Computed values

Task: estimate the PBE0@PBE result for CdMgSe10Zn8 [Pm, No. 6].
Answer: calculated Eg 3.02 eV

Q: What does r2SCAN give for Nb_In⁰ in CInNbSc [P63mc, No. 186] (32-atom supercell)?
A: The near-Fermi-level density of states (DOS, window half-width ≈ 0.4 eV) is 0.472 states/eV per atom.

Q: What does PBE give for As substituting for Se (next to 3 Co and 1 Cu) in CuCo4AlSe8 [F-43m] (6.25% As)?
A: The unit cell dimension a is 10.14 angstrom, the average bond length at the dopant site (4 nearest neighbors) is 2.372 angstrom and the atomic volume change ΔΩ/Ω0 is -0.170 %.

Q: What does LDA give for ScGaIn2O6 [R3]?
A: The volume per atom is 11.3 Å³ per atom.

Q: What does PBE give for Ga_Al in AlAs3In2 [I-4m2, No. 119] (on 1 of 5 sublattice sites)?
A: The unit cell dimension a is 4.254 angstrom, the lattice parameter c is 18.12 angstrom, the average bond length at the dopant site (4 nearest neighbors) is 2.534 angstrom and the atomic volume change ΔΩ/Ω0 is 0.198 %.

Q: What does r2SCAN give for the (100) facet of CoNiRuSi6 [Imm2, No. 44] (7.6-Å-thick slab)?
A: The work function φ is 4.94 eV.

Q: What does PBEsol give for the (001) facet of Al4Ni3 [C2/m, No. 12] (9.1-Å-thick slab) (remark: doubtful: it includes the strain energy of another functional's geometry)?
A: The γ_surf is 1.76 J m⁻².

Task: estimate the LDA result for Si_Sn in GeO4Sn [Pmn21, No. 31] (on 1 of 4 sublattice sites) (remark: doubtful: it includes the strain energy of another functional's geometry).
Answer: energy of substitution -3.34 eV

Experiment gives FeNi (P4/mmm) a volume of 11.49 Å³/atom (diffraction).
Q: What does EAM (force field) give for FeNi [P-6m2, No. 187]?
A: The volume per atom is 10.6 Å³ per atom.

Task: estimate the LDA result for Mg6Se5Te [P31m, No. 157].
Answer: volume per atom 27.0 Å³ per atom

Q: What does LDA give for the (11-20) facet of IrMo [P-6m2, No. 187] (6.8-Å-thick slab)?
A: The γ_surf is 3.58 J m⁻².

In the lab, SZn (P63mc) shows a = 3.82, c = 12.48 Å (4H).
Q: What does LDA give for 4H-SZn?
A: The unit cell dimension a is 3.740 angstrom and the lattice parameter c is 12.26 angstrom.

Task: estimate the PBE result for NbS4W [P-6m2, No. 187].
Answer: near-Fermi-level density of states (DOS, window half-width ≈ 0.4 eV) 0.361 states/eV per atom

Task: estimate the PBEsol result for the (100) facet of beta-GeTe (18.0-Å-thick slab).
Answer: average nearest-neighbor distance 2.789 angstrom, separation of the film's two opposite outermost atomic planes 14.83 angstrom and minimum atomic pair distance r_min 2.747 angstrom

Q: What does PBEsol give for Zr_Hf (next to 2 C and 4 N) in CHf4N3 [Cmmm, No. 65] (Zr doping level: 12.5%)?
A: The near-Fermi-level density of states (DOS, window half-width ≈ 0.4 eV) is 0.254 states/eV per atom.

Task: estimate the PBEsol result for the (11-20) surface of HfSiC2 [P63mc] (6.6 Å film).
Answer: EA 2.85 eV

Task: estimate the PBE result for vanadium on the titanium site (site 1 of 2) in HfO8Ti2Zr [Pmm2, No. 25] (on 1 of 4 sublattice sites).
Answer: energy of substitution 2.47 eV

Q: What does LDA give for the (100) facet of FeNi3 [I4/mmm, No. 139] (7.0-Å-thick slab)?
A: The near-Fermi-level density of states (DOS, window half-width ≈ 0.2 eV) is 1.207 states/eV per atom, the near-EF spin polarization is -64.37 % and the largest atomic spin magnetic moment is 2.892 μ_B.

Q: What does PBEsol give for the (110) facet of NiSi2 [Fm-3m, No. 225] (11.5-Å-thick slab)?
A: The calculated Eg is 0.00 eV.

Task: estimate the RPBE result for CoNiSi4 [P4/mmm] (remark: doubtful).
Answer: near-Fermi-level density of states (DOS, window half-width ≈ 0.4 eV) 0.232 states/eV per atom

Task: estimate the GFN1-xTB (tight binding) result for Sb substituting for Ge in diamond-cubic Ge [Fd-3m] (1 in 32).
Answer: near-Fermi-level density of states (DOS, window half-width ≈ 0.4 eV) 0.127 states/eV per atom

Task: estimate the optB88-vdW result for the (110) facet of chalcopyrite As2SnZn (6.2-Å-thick slab).
Answer: γ_surf 0.70 J m⁻²

Q: What does PBEsol give for V_B⁰ (site 2 of 4) in AlB4InN6 [Cm, No. 8] (36-atom supercell, referenced to the pure elements)?
A: The energy of formation is 5.38 eV.

Task: estimate the PBE result for V_Hf⁰ (site 1 of 2) in C5Hf4Zr [R-3m, No. 166] (30-atom supercell).
Answer: average displacement of first-nearest-neighbor atoms away from the defect site 0.123 angstrom and maximum host-atom displacement Δr_max 0.129 angstrom